Q: What does LAK give for cubic aluminum arsenide (+3% axial strain in the [110] direction)?
A: The computed smallest direct gap is 2.591 eV.
In experiments on unstrained AlAs (zinc blende, F-43m), the smallest direct gap is 2.9 eV (photoresponse of surface barrier contact).

Task: estimate the DFT-r2SCAN result for hexagonal Mg3BAsO3 in P63/mmc.
Answer: ΔEf -2.08 eV/atom

Task: estimate the DFT-r2SCAN result for Ta3In in P4/mmm.
Answer: ρ(300 K) 27.7 micro-ohm cm

Task: estimate the DFT (LDA) result for trigonal TiAuB in P-3m1 (remark: doubtful: it includes the strain energy of another functional's geometry).
Answer: ΔEf -0.69 eV/atom